GePb3C3Sn in Pmm2 by r2SCAN → volume 20.7 A^3/atom
rock-salt TiN in Fm-3m, +3% uniaxial strain along [001] by GFN1-xTB (tight binding) → volume 9.3 A^3/atom; vs observed: unstrained TiN (Fm-3m): volume 9.51 Å³/atom (diffraction)